First-principles data

Compound & Space group & Case & Method & Result & experiment \\
\hline
CsHgTlCl6 & P312 & +3% uniaxial strain along [11-20], other dimensions held & hybrid DFT (HSE06) & theoretical minimum direct energy gap 3.285 eV; elastic strain energy 1.796 meV per atom; uniaxial stress σ (positive in tension) 0.652 GPa & - \\
Ag3PS4 & I-42m & -2% biaxial strain in the (001) plane & GW (G0W0 from HSE06) & theoretical minimum direct energy gap 2.762 eV & unstrained Ag3PS4 (Pmn21): optical gap = 2.43 eV (at room temperature, by diffuse reflectance) \\